Compound & Symmetry & Case & Theory & Remark & Result & expt. \\
\hline
HfZr4NbN6 & No. 8 & (001) in-plane biaxial strain of -1.5% & r²SCAN & - & atomic volume 11.5 A^3/atom & - \\
ordered In0.75Ga0.25Se & - & nanosheet, uniaxial strain εyy = +4.8%, y in-plane and ⊥ shortest lattice vector & MS2 & doubtful & orientationally averaged effective hole mass (harmonic average) 2.348 m_e & - \\
tetragonal MoO2 & - & +3.6% uniaxial strain parallel to [001] & CHGNet 0.3.0 (machine-learned potential) & - & atomic volume 12.3 A^3/atom & unstrained MoO2 (P42/mnm): volume 11.02 Å³/atom (diffraction) \\
Fe3AlB & No. 221 & - & GGA-PBEsol & - & net magnetization 0.82 Bohr magnetons per atom & - \\
tetragonal rutile VO2 & - & - & WC & - & mean density of states in a window of roughly ±0.2 eV centred on EF 0.790 states/eV per atom & - \\
wurtzite BP & P63mc & +1.5% uniaxial strain along [11-20] & HSE & - & calculated minimum direct band gap 3.431 eV & BP (F-43m): smallest direct gap 4.25 eV (film, photo- and electroreflectance) \\
ordered Sb2S1.5Se0.5Te & - & nanosheet, uniaxially strained in-plane by +2.4%, normal to a shortest lattice vector, remaining dimensions unchanged & GGA-PBEsol & doubtful & ionization energy 5.23 eV & - \\
ZnAl2SnO6 & P-3m1 & - & SevenNet-l3i5+D3(BJ) (machine-learned potential) & - & E_f -2.17 eV per atom & - \\
Cd6S5Se & No. 156 & - & PW91 & - & calculated Eg 0.86 eV & - \\
In3Al5N8 & Pm & - & GGA-PBEsol & - & E_f -0.84 eV per atom & - \\
Ta3NbAs3P & C2 & +2.4% biaxial strain in the (001) plane & GGA-PBE & - & longest As bond length in the first coordination shell 2.715 Å; ε⊥ (normal to the (001) plane) -0.955 % & - \\
ordered Hf0.25Zr0.25Ti0.5O2 & No. 6 & +1% uniaxial strain parallel to [001] & GGA-PBE & - & longest Hf bond length in the first coordination shell 2.152 Å; mean ε_trans -0.550 % & - \\
wurtzite AlN & No. 186 & (0001) in-plane biaxial strain of -0.8% & LDA & - & a-axis length 3.070 Å; lattice constant c 4.978 Å; ρ_calc 3.351 g/cc; avg. NN distance rNN 1.871 Å; minimum first-shell distance around Al 1.871 Å; longest Al bond length in the first coordination shell 1.889 Å & unstrained AlN (wurtzite, P63mc): a = 3.11, c = 4.98 Å, density 3.27 g/cm³ (ceramic) \\
ordered K1.5Na0.5CrO4 & No. 164 & - & GGA-PBEsol & - & calculated minimum direct band gap 2.894 eV & - \\
Cd2SnMgO4 & No. 99 & - & GGA-PBE & - & ρ_calc 5.849 g/cc; avg. NN distance rNN 2.158 Å; a-axis length 4.013 Å; lattice constant c 7.611 Å; average distance from the Mg site to its 4 nearest neighbors 2.008 Å & - \\
TaVSe5 & No. 12 & - & GGA-PBE & - & atomic volume 32.4 A^3/atom & - \\
CdCoF4 & Cmmm & +4.5% shear strain between [001] and [100] & SevenNet-0 (machine-learned potential) & - & ΔE vs. the undeformed cell 2.525 meV per atom; shear stress τ 1.256 GPa & - \\
YAg2P2 & No. 139 & - & PET-OMat-S (machine-learned potential) & - & atomic volume 18.9 A^3/atom & - \\
Li2GeS3 & No. 9 & - & GGA-PBE & - & E_f -0.91 eV per atom & - \\
PbCdSeTe & No. 156 & - & GW (G0W0@PBE) & - & calculated minimum direct band gap 1.863 eV & - \\
MgZnO2 & R3m & +2.4% biaxial strain in the (0001) plane, other dimensions held & RPBE & - & ΔE vs. the undeformed cell 11.53 meV per atom; average in-plane normal stress (+ tensile, − compressive) 5.964 GPa & - \\
HfPtS2Se2 & No. 164 & - & rev-vdW-DF2 & - & atomic volume 22.2 A^3/atom & - \\
Ni2PbSnO7 & No. 46 & - & PBE+U & - & E_f -1.23 eV per atom & - \\
AgFeHf2O6 & No. 146 & - & PET-OMat-S (machine-learned potential) & - & atomic volume 12.4 A^3/atom & - \\